Computed values

compound; symmetry; measured; functional; volume per atom [Å³/atom]
Al6 As3 P2 Sb1; #8; -; r2SCAN+D4; 22.8
Ge1 Ni1 Si2 Ti2; #5; -; r2SCAN meta-GGA; 14.1
Ge1 O8 Si1 Sn2; #6; -; rigid-ion Morse (force field); 10.4
Ni1 Pd1; #166; -; EAM (force field); 13.2
Mo1 S4 Ti1; #2; -; vdW-DF; 20.4
orthorhombic perovskite BaPbO3; -; volume 15.44 Å³/atom (diffraction); DFT-LDA; 15.6
zinc blende CdS; #216; volume 24.81 Å³/atom (diffraction); PET-OMat-S (machine-learned potential); 26.1
Ge2 O8 Ta1 Y1; #82; -; DFT-LDA; 10.3
Ge1 Si1; #119; -; DFT (PBEsol); 21.4
Hg2 Se1 Te1; #115; -; Stillinger-Weber (force field); 30.8
Cd2 O6 Sn1 Ti1; #146; -; SevenNet-l3i5 (machine-learned potential); 13.0
Tl4C2TeSe; R3m; -; PET-MAD-S 1.6 (machine-learned potential); 25.8
Cl6 Cs1 K1 Sn1; #216; -; MACE-MPA-0 (machine-learned potential); 32.2
SrCu2Sb2; P4/nmm; -; PET-OMat-S (machine-learned potential); 22.8
C3 Hf2 V1; #71; -; DFT (PBEsol); 11.2
Ga1 In1 P1 Sb1; #160; -; DFT (PBE); 28.4